Simulation summary

According to HSE, a Cu1 Si1 Y1(11-20) slab (P6_3/mmc, #194) (t_film = 6.1 Å) (remark: doubtful: it includes the strain energy of another functional's geometry) has an E_surf of 1.7 J/m2.
Experiment gives Mn3 Pt1 (Pm-3m) an ordered moment of 3 μB (for Mn, give or take 0.3, at 77 K, by neutron diffraction, on a powder). At the r²SCAN level, Mn3 Pt1 (Pm-3m, #221) shows a near-Fermi-level density of states (DOS, window half-width ≈ 0.4 eV) of 1.095 states/eV per atom, a DOS spin polarization near EF of 28.16 % and a largest atomic spin magnetic moment of 3.072 μ_B.
According to optPBE-vdW, Cd substituting for Ga in Zr6CuGa2 (P31m) (1 in 12) (remark: doubtful: it includes the strain energy of another functional's geometry) has a ΔE_sub of 1.4 eV.
At the r²SCAN level, a neutral Ti vacancy (VTi) in Al16 Ir7 Ti6 (Fm-3m, #225) (29-atom host supercell) shows a near-Fermi-level density of states (DOS, window half-width ≈ 0.4 eV) of 0.522 states/eV per atom.
According to HISS, a Mn1 Sn1 Te4 Tl2(100) slab (I-42m, #121) (t_film = 8.4 Å) (remark: not the ground state) has an ionization energy of 6.1 eV.
According to PET-OMat-S (machine-learned potential), As1 C1 Mo3 (Cmcm, #63) has a mean atomic volume of 14 A^3/atom.
According to r2SCAN+SOC, an As1 Bi1 Hg1(11-20) slab (P3m1, #156) (t_film = 8.2 Å) (remark: doubtful: it includes the strain energy of another functional's geometry) has an E_surf of 0.2 J/m2.
At the r²SCAN level, Fe1 S1 Se1 (P2_1/c, #14) shows a formation energy of -0.4 eV per atom.
At the MS-B86bl level, Br substituting for Se in Bi3Te2Se2 (C2/m) (25% Br) shows a near-Fermi-level density of states (DOS, window half-width ≈ 0.4 eV) of 0.412 states/eV per atom.
At the r²SCAN level, Sc2SnAs (R-3m) shows an a-axis lattice constant of 3.787 Å and a cell length c of 21.96 Å.
According to HSE, a Mg1 Ni1 O3(100) slab (Pnma, #62) (t_film = 7.7 Å) has a calculated band gap Eg of 1.1 eV.
At the HSE level, a substitutional Nb impurity at the Ta site (NbTa) (site 2 of 3) in C3 Ta5 Ti1 (R3, #146) (substituted fraction x = 1/20) shows a near-Fermi-level density of states (DOS, window half-width ≈ 0.4 eV) of 0.304 states/eV per atom.
At the HSE level, an Al4 Ir2 La1 Pd1(10-10) slab (R-3m, #166) (t_film = 4.9 Å) shows a calculated band gap Eg of 0.0 eV.
At the r²SCAN level, Cd1 Pb4 S2 Se1 Te2 (C2/m, #12) (remark: doubtful) shows an effective mass of electrons of 0.22 m_0.
According to DFT-LDA, a substitutional In impurity at the Ga site (InGa) (site 1 of 3) in Al4 As1 Ga3 P6 (Cm, #8) (substituted fraction x = 1/9) (remark: doubtful: it includes the strain energy of another functional's geometry) has a ΔE_sub of 0.4 eV.
At the LAK level, Ag5 Mg5 Sr2 (Pmmm, #47) shows a near-Fermi-level density of states (DOS, window half-width ≈ 0.4 eV) of 0.486 states/eV per atom.
According to r²SCAN, a Cd1 O1(0001) slab (P6_3/mmc, #194) (t_film = 11.8 Å) has an electron affinity (EA) of 4.7 eV.
According to PET-MAD-S 1.6 (machine-learned potential), Sr5N2SeS (Cm) has a mean atomic volume of 26 A^3/atom.
At the r2SCAN+SOC level, an Ir1 Nb4 Ru5(001) slab (P-1, #2) (t_film = 12.2 Å) shows a work function φ of 4.0 eV.
At the SevenNet-l3i5 (machine-learned potential) level, a neutral Mg vacancy (12-fold site) in Mg2Rh (Cmcm) (36-atom cell, Mg-rich) shows a formation enthalpy of 0.5 eV.
According to MGGAC, Co2 I1 Tb2 (P6_3/mmc, #194) has a near-Fermi-level density of states (DOS, window half-width ≈ 0.4 eV) of 1.244 states/eV per atom, a DOS spin polarization near EF of -60.15 % and a largest atomic spin magnetic moment of 5.824 μ_B.
According to HSE, B1 C3 Co8 (C2/m, #12) has a near-Fermi-level density of states (DOS, window half-width ≈ 0.4 eV) of 0.199 states/eV per atom, a DOS spin polarization near EF of -34.79 % and a largest atomic spin magnetic moment of 1.322 μ_B.
According to r2SCAN+SOC, the neutral Y self-interstitial (Y(i)) in S1 Sb3 Y4 (Cmmm, #65) (32-atom host supercell) has a near-Fermi-level density of states (DOS, window half-width ≈ 0.4 eV) of 0.354 states/eV per atom.
According to DFT-LDA, a substitutional Au impurity at the Ni site (AuNi) in Mg2 Ni3 Sc3 (P6_3/mcm, #193) (substituted fraction x = 1/12) has a near-Fermi-level density of states (DOS, window half-width ≈ 0.4 eV) of 0.813 states/eV per atom.
According to PBEsol+DMFT, Fe substituting for Co in ZrNbCoSi2 (I-4m2) (1 in 5) has a maximum dynamically screened moment of a d shell in the paramagnetic state of 1.688 μ_B and an instantaneous d-shell moment (maximum over sites) of 2.275 μ_B.
At the r²SCAN level, a substitutional Br impurity at the Cl site (BrCl) (site 4 of 4) in Cl4 Cu1 Li3 (R3m, #160) (substituted fraction x = 1/16) shows a ΔE_sub of 0.5 eV.
At the HSE level, Ge1 Mg1 Nb2 O8 (Cm, #8) shows a calculated largest energy gap near the Fermi level of 4.872 eV and a calculated highest occupied to lowest unoccupied eigenvalue gap of 4.872 eV.
At the HSE level, a Hf1 Mo1 Pd1 Ti1(110) slab (P4mm, #99) (t_film = 4.6 Å) shows a near-Fermi-level density of states (DOS, window half-width ≈ 0.2 eV) of 0.600 states/eV per atom.
According to optB88-vdW, a neutral C-on-Ti antisite (CTi) in As1 C1 Nb1 Ti1 (P-3m1, #164) (relative to the pure elements, supercell of 32 atoms) (remark: doubtful: it includes the strain energy of another functional's geometry) has a formation enthalpy of 7.1 eV.
According to HSE, a substitutional S impurity at the As site (SAs) in As1 K1 Zn1 (P-6m2, #187) (substituted fraction x = 1/12) (remark: doubtful: it includes the strain energy of another functional's geometry) has a ΔE_sub of 0.2 eV.
At the r2SCAN+rVV10 level, As substituting for Si in V5Si3 (P63/mcm) (1 in 12) shows a near-Fermi-level density of states (DOS, window half-width ≈ 0.4 eV) of 0.715 states/eV per atom, a DOS spin polarization near EF of 7.75 %, a total magnetic moment per cell of 7.727 μ_B and a largest atomic spin magnetic moment of 0.882 μ_B.
According to r²SCAN, Au substituting for Rh (site 2 of 3) in Ca2RuRh3Si4 (P-4m2) (1 in 12) has an a-axis lattice constant of 4.101 Å, a cell length c of 9.972 Å, an avg. dopant–NN distance (4 neighbors) of 2.518 Å and a volume change per atom of 0.426 %.